crystal; symmetry; system; measured; method; remark; result
In5P3As2; #119; -; In5P3As2 (alloy, F-43m): band gap = 0.93 eV (film, 4 K, photoluminescence); DFT-HSE06; -; computed smallest direct gap 1.010 eV
Li3FeCo2O6; #12; point defect Vac_O^× (next to 1 Co, 2 Fe and 3 Li), 36-site supercell, all Δμ = 0 relative to the elemental phases; -; PW91; doubtful: it includes the strain energy of another functional's geometry; defect formation energy 3.18 eV
AlB2P3; #156; -; -; DFT-PBE; -; "computed width of the largest electronic gap close to E_F 0.208 eV; computed energy gap between occupied and unoccupied states 0.208 eV"
KRbZrF6; #164; -; -; DFT-PBEsol; -; volume 16.5 Å³/atom
FeS; #129; point defect Vac_S^×, 32-atom host supercell, Fe-rich regime; -; r2SCAN+rVV10; doubtful: it includes the strain energy of another functional's geometry; defect formation energy 0.59 eV
HgZnSeTe(11-20) slab; #156; film 4.3 angstroms in thickness; -; PBE+D3; -; electron affinity (EA) 3.27 eV
2H-Ge(11-20) slab; -; 4.0 Å thick hydrogen-passivated film; -; DFT-PBEsol; -; electron affinity (EA) 2.71 eV
Al8AsPSb6; #38; -; -; DFT (LDA); doubtful: it includes the strain energy of another functional's geometry; formation energy referenced to the Pmm2 phases of Al4PSb3 and Al4AsSb3 0.326 meV per atom
WMo3S8; #25; point defect Sc_Mo (site 2 of 3), 1/6 substitution; -; r2SCAN+rVV10; doubtful: the moment doesn't fit the electron count, so bands are partly filled on this k-mesh; "M_tot per cell 1.3 Bohr magnetons; highest spin magnetic moment among all atomic sites 0.297 Bohr magnetons"
TiSb2; #140; point defect Ge_Sb, 1/16 substitution; -; DFT-PBEsol; -; N(E) within ~0.4 eV of E_F 0.417 states/eV per atom
TiAl4(100) slab; #12; film 10.9 angstroms in thickness; -; WC; -; N(E) within ~0.2 eV of E_F 0.546 states/eV per atom
HfSnO4; #65; -; -; SevenNet-l3i5 (machine-learned potential); -; volume 12.7 Å³/atom
CoPt2Ni2; #44; -; -; DFT-r2SCAN; -; computed bandgap 0.00 eV
cubic YSn3; -; -; -; DFT-PBE; doubtful; N(E) within ~0.2 eV of E_F 0.485 states/eV per atom
Ca2MgCdSi4O12; #5; -; -; DFT-PBEsol; -; computed bandgap 4.27 eV
Al2GaP2As(11-20) slab; #156; film 5.9 angstroms in thickness; -; PW91; -; ionisation energy 5.50 eV
Nb2SSe3; #156; point defect Vac_Nb^× (next to 6 Se), cell size N_atoms = 24; -; PBE+D3(BJ); -; N(E) within ~0.4 eV of E_F 0.589 states/eV per atom
Ru2CuAl6(100) slab; #12; film 4.2 angstroms in thickness; -; DFT-PBEsol; -; work function 3.67 eV
As2Se3; -; point defect Sb_Se (site 3 of 3) in a sheet, 1/18 substitution; -; DFT-PBEsol; -; "computed width of the largest electronic gap close to E_F 0.639 eV; computed energy gap between occupied and unoccupied states 0.000 eV"
MoP; P-6m2; -; -; PET-OMat-S (machine-learned potential); -; formation energy per atom -0.68 eV/atom
Cr2Se2Te; #160; two-dimensional (2D) nanosheet, 3L; -; DFT (LDA); -; net magnetic moment μ 1.20 Bohr magnetons per atom
As4S4TeSe; #44; -; -; r2SCAN+D3(BJ); -; "density ρ 3.731 g/cm3; average nearest-neighbor distance 2.331 Å; length of lattice vector a 6.295 Å; lattice parameter b 6.363 Å; lattice parameter c 14.10 Å; average distance between Te and its 2 nearest neighbours 2.703 Å"
CrB; #63; point defect P_B, 1/12 substitution; -; DFT-r2SCAN; doubtful: it includes the strain energy of another functional's geometry; substitution energy E_sub 1.64 eV
Ta3Nb3C2N4; #8; -; -; DFT-r2SCAN; -; N(E) within ~0.4 eV of E_F 0.227 states/eV per atom
zinc-blende CdO(110) slab; -; film 7.2 angstroms in thickness; -; DFT-PBEsol; -; "average nearest-neighbor distance 2.118 Å; film thickness t from the outermost nuclear positions 5.428 Å"
ZrSnS2Se2; P2/m; sheet, 1 layer; -; PBE+D3(BJ); doubtful; N(E) within ~0.2 eV of E_F 0.124 states/eV per atom
Mg3ZnO4; #215; -; -; rigid-ion Morse (force field); -; volume 12.0 Å³/atom
TiSnSi2O8; #6; -; -; DFT-PBE; -; "average distance between Sn and its 6 nearest neighbours 2.046 Å; average distance between Ti and its 6 nearest neighbours 1.963 Å"
LuHf2Zr(11-20) slab; #187; film 6.4 angstroms in thickness; -; DFT-PBEsol; -; "average nearest-neighbor distance 3.008 Å; film thickness t from the outermost nuclear positions 5.149 Å; min. internuclear distance 2.946 Å"
Ti3Co2NiSi3(110) slab; #38; film 6.9 angstroms in thickness; -; DFT-PBEsol; -; N(E) within ~0.2 eV of E_F 0.851 states/eV per atom
ScCu3In2O6; #12; -; -; DFT-PBEsol; -; "modulus of rigidity (Hill average) 37.15 GPa; Hill-averaged Young's modulus 102.2 GPa"
Li2Mo6P3Cl3; #6; two-dimensional (2D) nanosheet, layer count 1; -; DFT (LDA); doubtful: it includes the strain energy of another functional's geometry; formation energy per atom -0.45 eV/atom